First-principles data

| Formula | Space group | Case | Functional | Result | experiment |
|---|---|---|---|---|---|
| WMoS4 | P-6m2 | - | r²SCAN | computed band gap 0.92 eV | WMoS4 (alloy, P63/mmc): band gap = 1.4 eV (photoluminescence at ambient conditions) |
| beta-MnO2 | P42/mnm | +2% uniaxial strain along [001] | r²SCAN | computed band gap 0.33 eV | unstrained MnO2 (β, P42/mnm): band gap = 0.26 eV |
| C15 PbAu2 | - | - | PBEsol | computed band gap 0.00 eV | band gap = 0 eV (a metal, no gap) |
| Al3CuNi2 | #6 | +1.5% biaxial strain in the (100) plane | PBEsol | longest distance from Cu to its first shell of neighbours 2.831 Å; strain normal to the (100) plane -1.843 % | - |
| silica (SiO2) | #5 | +1.5% biaxial strain in the (001) plane, other dimensions held | HSE06@PBE | computed smallest direct gap 7.332 eV | unstrained SiO2 (P42/mnm): optical gap = 8.75 eV (single crystal, 290 K, optical absorption threshold) |
| WTi | #65 | - | PET-OMat-S (machine-learned potential) | volume 16.2 Å³ per atom | - |
| Si2GeO6 | #21 | - | PBEsol | computed band gap 4.45 eV | - |
| manganese(II) chloride (MnCl2) | #12 | - | r²SCAN+rVV10 | volume 22.5 Å³ per atom | - |